{"formula": "ZnNaHP₂O₇", "sg": "P1̄, triclinic", "experiment": "volume = 10.75 Å³/atom (diffraction)", "xc": "r2SCAN meta-GGA", "volume [Å³/atom]": 11}
{"formula": "AlNb₄B", "sg": "P4/mcc, tetragonal", "xc": "r2SCAN meta-GGA", "volume [Å³/atom]": 16}
{"formula": "Bi₂Rh₃As", "sg": "Cmc2₁, orthorhombic", "xc": "r2SCAN meta-GGA", "volume [Å³/atom]": 19}
{"formula": "C12H32S2Si4", "sg": "P-1", "xc": "r2SCAN+rVV10", "volume [Å³/atom]": 10}
{"formula": "AuLa₅Ge₃", "sg": "P6̄2m, hexagonal", "xc": "r2SCAN meta-GGA", "volume [Å³/atom]": 28}
{"formula": "CsBaCrCl6", "sg": "P312", "xc": "r2SCAN+U+rVV10", "volume [Å³/atom]": 35}
{"formula": "AlGaPt₄La₂", "sg": "P3̄m1, trigonal", "xc": "r2SCAN meta-GGA", "volume [Å³/atom]": 21}
{"formula": "Rh₂BiCaO₆", "sg": "R3, rhombohedral", "xc": "r2SCAN meta-GGA", "volume [Å³/atom]": 12}
{"formula": "FrTe₃Se", "sg": "P1̄, triclinic", "xc": "r2SCAN+rVV10", "volume [Å³/atom]": 40}
{"formula": "C₂₀H₂₄Mo₂N₂O₈", "sg": "P1̄, triclinic", "xc": "r2SCAN+rVV10", "volume [Å³/atom]": 10}
{"formula": "AgKRbI₃", "sg": "P2₁/m, monoclinic", "xc": "r2SCAN+rVV10", "volume [Å³/atom]": 41}
{"formula": "Pm₂LaRb₃O₆", "sg": "C2/m, monoclinic", "xc": "r2SCAN meta-GGA", "volume [Å³/atom]": 19}